At the r2SCAN level, Ba3O7Sc2 (space group I4/mmm) shows a lattice constant a of 4.179 Å, a lattice constant c of 21.68 Å, a density of 5.385 g/cm³ and a mean distance to the nearest neighbour of 2.259 Å. According to HSE06, LaP2Pt2Sr (space group P-3m1) (+1% biaxial strain parallel to (0001)) has a calculated band gap of 0.00 eV. According to r2SCAN, HfPTi (space group P-62m) (ε_[11-20] = -0.5%, uniaxial) has a volume of 15.9 Å³/atom. At the PET-MAD-S 1.6 (machine-learned potential) level, tin (space group Cmcm) (-3% biaxial strain parallel to (001)) shows an energy relative to the unstrained cell of 15.89 meV/atom and a mean in-plane stress, positive in tension of -2.218 GPa. According to HSE06, ordered Cu2ZnSi0.5Ge0.5Se3Te (space group Pm) (sheared by +3.6% between the [010] and [100] axes) has a mean distance to the nearest neighbour of 2.409 Å, a shortest distance from Te to its first shell of neighbours of 2.515 Å and a longest distance from Te to its first shell of neighbours of 2.655 Å. At the r2SCAN level, Ga6MgSc (space group P4/mmm) shows a volume of 17.3 Å³/atom. At the LDA level, AgIr2Zn5 (space group I4/mmm) (remark: doubtful: it includes the strain energy of another functional's geometry) shows a formation energy of -0.15 eV/atom. At the HSE06 level, Na3Mn2BiO6 (space group C2) (+2.25% biaxial strain in the (001) plane, other dimensions held) shows a calculated band gap of 2.29 eV. At the PBEsol level, YNi2Ga2 (space group Fddd) shows a formation energy of -0.56 eV/atom. At the SCAN level, CMn2Sb (space group P63/mmc) shows a density of states within about 0.2 eV of the Fermi level of 0.446 states/eV per atom, a spin polarisation near the Fermi level of -18.81 % and a largest spin moment on one atom of 2.786 μB. At the HSE06+D3 level, Br2HfO (space group R3m) (0.5 GPa) shows a lattice constant a of 3.575 Å, a lattice constant c of 22.01 Å, a density of 7.245 g/cm³, a mean distance to the nearest neighbour of 2.476 Å and a mean distance from the Br site to its 6 nearest neighbours of 2.889 Å. According to PBEsol, La7O12Y (space group Pm) (+1.6% biaxial strain parallel to (001)) has a calculated smallest direct gap of 2.717 eV. According to HSE06, monoclinic cerium niobate has a largest spin moment on one atom of 0.924 μB. According to r2SCAN, BiCl6InRb2 (space group Fm-3m) has an onset of strong absorption (10 per μm) of 2.122 eV, a reflectance at 589 nm of 20.32 %, a refractive index at 589 nm of 2.547, an extinction coefficient at 589 nm of 0.451, a refractive index at 193 nm of 1.518 and an extinction coefficient at 193 nm of 0.847. According to LDA, BaCl3Rb (space group R-3) has a calculated band gap of 4.83 eV. According to HSE12, As2BaGeO8 (space group C2/m) (+0.8% biaxial strain parallel to (001)) has a calculated band gap of 5.45 eV. According to r²SCAN+rVV10, Bi2ScSe4 (space group R-3m) has a density of 7.002 g/cm³, a mean distance to the nearest neighbour of 2.782 Å, a lattice constant a of 3.891 Å, a lattice constant c of 42.26 Å and a mean distance from the Sc site to its 6 nearest neighbours of 2.710 Å. According to HSE06, La4RhAg3 (space group Pmm2) has a volume of 27.9 Å³/atom. At the r²SCAN+SOC level, Zr2Ti2Zn (space group Cmmm) (on the lattice of Zr2Ti2Ag) shows a density of states within about 0.2 eV of the Fermi level of 1.161 states/eV per atom. At the PBEsol level, As3B2Ga (space group Imm2) shows a calculated band gap of 0.40 eV. At the r2SCAN level, ordered In0.4Ga0.6P (space group Cm) (ε_[010] = -1.2%, uniaxial) shows a volume of 22.2 Å³/atom. According to vdW-DF-cx, silver gallium telluride (space group P-4m2) has an elastic constant C44 of 25.59 GPa, a Poisson's ratio (Hill average) of 0.365, a longitudinal speed of sound in a polycrystal of 3.708 km/s, a transverse speed of sound in a polycrystal of 1.709 km/s and an elastic Debye temperature of 183.1 K. Experimentally, AgGaTe2 (I-42d) has a longitudinal speed of sound of 2.99 km/s. Experimentally, AgGaTe2 (chalcopyrite, I-42d) has a Debye temperature of 212 K. At the PBEsol+DMFT level, InRh6V (space group P4/mmm) shows a largest lasting moment of a d shell in the paramagnet of 0.158 μB, a largest instantaneous moment of a d shell of 1.831 μB and a mass enhancement of the quasiparticles of 1.194. According to r²SCAN+D3(BJ), C16H4Cl4N4 (space group P-1) (1 GPa) has a volume of 11.7 Å³/atom. In the lab, C16H4Cl4N4 (P-1) at ambient pressure shows a volume of 12.89 Å³/atom (296 K, diffraction). At the PBEsol level, AsCaFePRh (space group Imm2) (remark: doubtful: it relaxed to a cell whose proportions differ from the given one's by over 8%) shows a density of states within about 0.2 eV of the Fermi level of 0.485 states/eV per atom. At the PBEsol level, CsCl-type InLa shows an elastic constant C44 of 41.08 GPa, a Poisson's ratio (Hill average) of 0.321, a longitudinal speed of sound in a polycrystal of 3.421 km/s, a transverse speed of sound in a polycrystal of 1.756 km/s and an elastic Debye temperature of 189.4 K. According to PET-OMat-S (machine-learned potential), Al4Cr3Ga4 (space group Cm) (remark: without LO-TO splitting) has a highest zone-center phonon of 370 cm-1. At the HSE06 level, MgMnRh2 (space group Fm-3m) (remark: not the ground state) shows a calculated band gap of 0.00 eV. According to rev-vdW-DF2, Se4Te2V3 (space group P-6m2) has a formation energy of -0.54 eV/atom. According to PBEsol, AsAuCa (space group P-62m) has a formation energy of -0.85 eV/atom. According to SevenNet-l3i5 (machine-learned potential), FeRh8 (space group I4/mmm) (remark: without LO-TO splitting) has a highest zone-center phonon of 200 cm-1. According to optPBE-vdW, ZrRuFeGe (space group F-43m) has a bulk modulus of 190 GPa.